Simulation summary

Measurements on unstrained Te (P3121) find a volume of 33.94 Å³/atom (diffraction). At the PBE level, trigonal tellurium (space group P3₁21, No. 152) (+2% isotropic strain within the (0001) plane) shows a volume of 36.0 Å³ per atom. At the SevenNet-0 (machine-learned potential) level, In₂Cd₃GeO₈ (space group Cm, No. 8) shows a volume of 14.2 Å³ per atom. At the PET-OMat-S (machine-learned potential) level, SnPdNiAg (space group Amm2, No. 38) shows a lowest optical phonon at the zone centre (negative if imaginary) of 20.02 cm⁻¹. According to PBE, ordered Sn₀.₁₂₅Si₀.₈₇₅ (space group P4̄3m, No. 215) has a lowest optical phonon at the zone centre (negative if imaginary) of 96.89 cm⁻¹. According to PBE+U, Mn₃LiNaO₆ (space group C2, No. 5) has a net magnetic moment of 0.45 μB per atom. According to PET-OMat-S (machine-learned potential), AlPt (space group P4/mmm, No. 123) has a volume of 14.8 Å³ per atom. Measurements on Nb2O5 (phase not stated) find a density of 4.55 g/cm³. According to PBEsol, Nb₂O₅ (diniobium pentoxide) (space group I4/mmm, No. 139) has a density of 3.365 g/cm³, a mean distance to the nearest neighbour of 1.904 Å, a lattice constant a of 5.226 Å, a lattice constant c of 9.607 Å and a mean distance from the Nb site to its 5 nearest neighbours of 1.912 Å. At the PET-MAD-S 1.6 (machine-learned potential) level, ZrTaN₂ (space group P3m1, No. 156) (under 6 GPa pressure) (remark: doubtful: it relaxed to a cell whose proportions differ from the given one's by over 8%) shows a volume of 13.9 Å³ per atom. In the lab, unstrained TiCo (Pm-3m) shows a band gap of 0 eV (a metal, no gap). At the WC+SOC level, TiCo (space group Pm3̄m, No. 221) (cell parameters taken from CoFe) shows a calculated band gap of 0.00 eV. At the r2SCAN+rVV10 level, PbSO₄ (plumbous sulfate) (space group Pmn2₁, No. 31) shows a volume of 14.5 Å³ per atom. According to PBEsol, InAl2P2As (space group Imm2) (remark: without LO-TO splitting) has a highest zone-center phonon frequency of 415 cm⁻¹. At the LDA level, AlCo₂Ir (space group Immm, No. 71) (uniaxial strain ∥ [100]: -1.5%) shows a mean Fermi velocity of 2.185 10⁵ m/s, a spin polarisation near the Fermi level of -46.10 % and a largest spin moment on one atom of 1.399 μB. According to MEAM (force field), TiNiAl2 (space group I4/mmm) (remark: doubtful: it relaxed to a cell whose proportions differ from the given one's by over 8%) has a lowest optical phonon at the zone centre (negative if imaginary) of 123.8 cm⁻¹. According to PET-OMat-S (machine-learned potential), CoFeS₂ (space group R3̄m, No. 166) has a shear modulus (Hill average) of 24.30 GPa, a Young's modulus (Hill average) of 65.93 GPa, an elastic constant C11 of 108.9 GPa, an elastic constant C12 of 37.50 GPa, an elastic constant C13 of 75.59 GPa and an elastic constant C33 of 126.2 GPa. According to PBE, AlCrLa₂O₆ (space group R3̄, No. 148) has a volume of 11.6 Å³ per atom. Measurements on unstrained Fe3Ga (Pm-3m) find a volume of 12.67 Å³/atom (diffraction). According to PET-OMat-S (machine-learned potential), L12 Fe3Ga (space group Pm-3m) (-2.4% uniaxial strain along [001]) has a volume of 12.2 Å³ per atom. According to PET-OMAD-S (machine-learned potential), Al₁₁Ta₂Ti₃ (space group P4mm, No. 99) (uniaxial strain ∥ [100]: +3.6%) has an energy relative to the unstrained cell of 8.386 meV/atom and a uniaxial stress, positive in tension of 4.775 GPa. In experiments on AlAs (F-43m), the volume is 22.67 Å³/atom (diffraction). According to MACE-MPA-0+D3(BJ) (machine-learned potential), WZ aluminium arsenide has a volume of 22.9 Å³ per atom. At the GLLB-SC level, cubic perovskite caesium tin bromide (uniaxial strain ∥ [110]: +1%) shows a mean electron effective mass of 0.19 electron masses. As measured, Cu2CdSnSe4 (I-42m) has a volume of 24.26 Å³/atom (diffraction). At the PBEsol level, stannite copper cadmium tin selenide shows a volume of 24.0 Å³ per atom. At the PBEsol level, ordered FeSe₀.₅S₀.₅ (space group Pmc2₁, No. 26) shows a density of 7.209 g/cm³, a mean distance to the nearest neighbour of 2.185 Å, a lattice constant a of 3.310 Å, a lattice constant b of 5.949 Å, a lattice constant c of 5.211 Å and a mean distance from the Fe site to its first shell of neighbours of 2.427 Å. At the PBEsol level, KGeI₂Br (space group P4/mmm, No. 123) shows a formation energy of -1.02 eV per atom. According to PBEsol, SnInAg₉Sb (space group P4mm, No. 99) (remark: doubtful: it includes the strain energy of another functional's geometry) has a formation energy of 0.00 eV per atom. At the PBEsol0 level, a nanosheet of SnS₂ (stannic sulfide) (uniaxially strained by +2% along a shortest lattice vector) shows an electron affinity of 4.83 eV.